Computed values

Compound & Symmetry & expt. & Functional & Result \\
\hline
RuMgGe & P4/nmm & - & GGA-PBE & mass density 6.23 g cm⁻³; energy relative to competing phases -91 meV/atom; cohesive energy (E_coh) 4.33 eV/atom; total DOS at the Fermi energy 0.33 per eV per atom \\
PtSbS & P213 & - & a Pourbaix diagram (r2SCAN, with tabulated energies of ions and oxides) & fraction of non-O, non-H atoms dissolved or released as gas at pH 1 and 0.8 V 33 %; Pilling–Bedworth ratio for the O-containing solids formed at pH 1 and 0.8 V 0.6; energy above the Pourbaix hull at pH = 1 and E = 0.8 V 1.41 eV/atom \\
Rh3LuB & Pm-3m & volume = 13.99 Å³/atom (diffraction) & GGA-PBE & volume per atom 14.5 Å^3/atom \\
LiBC2 & Cmmm & - & r²SCAN & E_form -0.22 eV/atom \\
AuKBr3 & C2/m & - & HSE & calculated Eg^dir 1.30 eV \\
Au2PbS2 & P41212 & - & r2SCAN+rVV10 & E_form -0.29 eV/atom \\
CuLuS2 & Pnma & - & r2SCAN+rVV10 & net magnetic moment μ 0.00 μ_B/atom \\
PbPd2Sb & P-6m2 & - & r²SCAN & mass density 10.59 g cm⁻³; energy relative to competing phases 8 meV/atom; cohesive energy (E_coh) 3.76 eV/atom; total DOS at the Fermi energy 0.40 per eV per atom \\